crystal; space group; functional; heat of formation [eV per atom]; experiment
alpha-AgGaO2; No. 166; DFT-r2SCAN; -1.41; -
tetragonal BiOCl; P4/nmm; MS2; -1.31; formation enthalpy -369.35 kJ/mol, or -1.276 eV/atom (298 K)
BaLa2ZnO5; I4/mcm; DFT (LDA); -3.13; -
thiospinel CuRh2S4; -; HSEsol; -0.66; -
B8 Ce15 N25; No. 167; B3LYP; -1.43; -
PrH2; Fm-3m; vdW-DF-cx; -0.65; formation enthalpy -200 kJ/mol (single crystal, 298 K)
α-GeTe; -; AM05; -0.08; formation enthalpy -49.6 kJ/mol, or -0.257 eV per atom (at 298 K)
filled skutterudite PrRu4P12; -; optB86b-vdW; -0.70; -